Crystal	Symmetry	System	Method	Formation energy from the elements [eV atom⁻¹]	experiment
monoclinic GaRbS₂	C2/c, No. 15	-	r2SCAN+rVV10	-1.21	-
o-lithium manganese dioxide	-	-	DFT-HSE06	-2.05	formation enthalpy = -839.4 kJ/mol (powder, 300 K)
monoclinic RhNa₃F₆	P2₁/c, No. 14	-	DFT-PBEsol	-2.31	-
orthorhombic BaCsBr₃	Pnma, No. 62	no spin	DFT-PBE	-2.08	-
tetragonal RbFeO₆C₂	P-42₁m, No. 113	-	DFT-r2SCAN	-0.77	-
rhombohedral TcLiO₃	R3c, No. 161	-	DFT-PBEsol	-1.71	-
cubic InSr₃O	Pm-3m, No. 221	no spin	DFT-r2SCAN	-1.46	-
1T-PtSe2	P-3m1	-	rev-vdW-DF2	-0.38	-